stannite Cu₂ZnSiTe₄ (I4̄2m), +3% uniaxial strain along [110] by HSE06 → cell volume per atom 27.2 Å³ per atom
VCo (Pm3̄m), -1.5% uniaxial strain along [111] by r2SCAN → cell volume per atom 12.0 Å³ per atom
SnGe₂Se₃ (P2₁/m) by r²SCAN+rVV10 → cell volume per atom 25.3 Å³ per atom
Sc₃CoAl₃Ge₂ (P6̄2m) by r2SCAN → cell volume per atom 16.8 Å³ per atom
Ga₅N₂P₂As (C2), Imm2 order by PBEsol (remark: doubtful: it relaxed to a cell whose proportions differ from the given one's by over 8%) → cell volume per atom 16.6 Å³ per atom
C₂₈H₂₀N₂O₂S₂ (P2₁/c), at 1 GPa by r²SCAN+D3(BJ) → cell volume per atom 9.2 Å³ per atom [lab value: C28H20N2O2S2 (P21/c) at ambient pressure: volume = 10.08 Å³/atom (123 K, diffraction)]
Sn₃Pb₃STe₅ (Cm) by WC → cell volume per atom 31.3 Å³ per atom
AlSbSSe₃ (P1) by HISS+SOC → cell volume per atom 29.3 Å³ per atom